- EuRhGe (europium rhodium germanide) in I4_1md, tetragonal: DFT-r2SCAN shear elastic modulus 17.1 GPa, Young's modulus (Y) 48.2 GPa
- Cs2LiLaH6 (cesium lithium lanthanum hydride) in Fm-3m, cubic: DFT-r2SCAN net magnetic moment μ 0.00 μ_B/atom
- Ag3AsO4 in P-43n, cubic: DFT-HSE06 formation enthalpy -0.68 eV/atom [experimental value: formation enthalpy -634 kJ/mol, or -0.821 eV per atom (at 298 K)]
- LiLuS2 (lithium lutetium sulfide) in R-3m, rhombohedral: DFT-r2SCAN formation enthalpy -2.09 eV/atom
- CsMn2CuSb2 (cesium manganese copper antimonide) in I4mm, tetragonal: r2SCAN+rVV10 calculated bandgap energy 0.00 eV
- BS3Sm in Pna2_1, orthorhombic: DFT-PBE formation enthalpy -1.24 eV/atom
- K2PdBr6 in Fm-3m: DD-r2SCANH with spin-orbit coupling bandgap difference (lowest direct − fundamental, DD-r2SCANH) 0.11 eV
- CdAlBiTe (cadmium aluminum bismuth telluride) in R3m, rhombohedral: DFT-r2SCAN net magnetic moment μ 0.00 μ_B/atom
- RbLu2F7 (rubidium lutetium fluoride) in C2/c, monoclinic: DFT-r2SCAN net magnetic moment μ 0.00 μ_B/atom
- Mn-Fe-Co-Sn compound MnFeCo4Sn2 in P4/mmm, tetragonal: DFT-r2SCAN net magnetic moment μ 1.38 μ_B/atom
- Rb2ZrO3 (rubidium zirconium oxide) in Cmc2_1, orthorhombic, gap: G0W0, wavelength: 589, thickness: 500: r2SCAN with independent particles and G0W0's gap, at long wavelengths index of refraction n(λ → ∞) at the independent-particle level 1.72, independent-particle birefringence Δn in the long-wavelength limit 0.053
- ScMgB (scandium magnesium boride) in P6_3/mmc, hexagonal, treated as non-magnetic: DFT-r2SCAN volume per atom 16.7 Å3/atom
- Sr2AgNbO6 in P21/c: DFT-r2SCAN formation enthalpy -2.37 eV/atom
- EuCo2Si2 (europium cobalt silicide) in I4/mmm, tetragonal: DFT-r2SCAN largest atomic magnetic moment 6.65 μ_B, μ_0M 1.05 T, absolute DOS spin polarization at E_F 47 %, energy gain of the FM state over the most stable alternative spin configuration 2 meV per magnetic atom
- Cs2AgMnTe4 (cesium silver manganese telluride) in I-4m2, tetragonal: r2SCAN+rVV10 volume per atom 35.4 Å3/atom
- AlMgN3Si in Cc, monoclinic: DFT-PBE net magnetic moment μ 0.00 μ_B/atom
- Fe3Si (iron silicide) in Pm-3m, cubic: DFT-PBE volumetric mass density 7.13 g/cc, E_compound − E_competing phases 61 meV atom⁻¹, cohesive energy E_c 5.08 eV/atom, DOS at E_F 0.71 per eV per atom [experimental value: Fe3Si (D0_3, Fm-3m): density 7.25 g/cm³ (from lattice parameters)]
- CsCrICl2 in I4/mcm: DFT-r2SCAN volume per atom 31.5 Å3/atom
- CrCoAs (chromium cobalt arsenide) in P-62m, hexagonal: DFT-r2SCAN volume per atom 13.3 Å3/atom
- Nb-Ni-Os compound NbNiOs2 in P4/mmm, tetragonal: DFT-r2SCAN net magnetic moment μ 0.00 μ_B/atom
- AgBi3Br2O4 in Amm2, orthorhombic: r2SCANh calculated bandgap energy 3.02 eV
- Ge2I6Ru in C2/m, monoclinic: r2SCAN+rVV10 formation enthalpy -0.23 eV/atom
- La8Co2Si5 (lanthanum cobalt silicide) in P1, triclinic: DFT-r2SCAN volumetric mass density 5.63 g/cc, E_compound − E_competing phases 94 meV atom⁻¹, cohesive energy E_c 4.81 eV/atom, DOS at E_F 0.54 per eV per atom
- Si4B2O11 in P-4m2: DFT-PBE formation enthalpy -2.63 eV/atom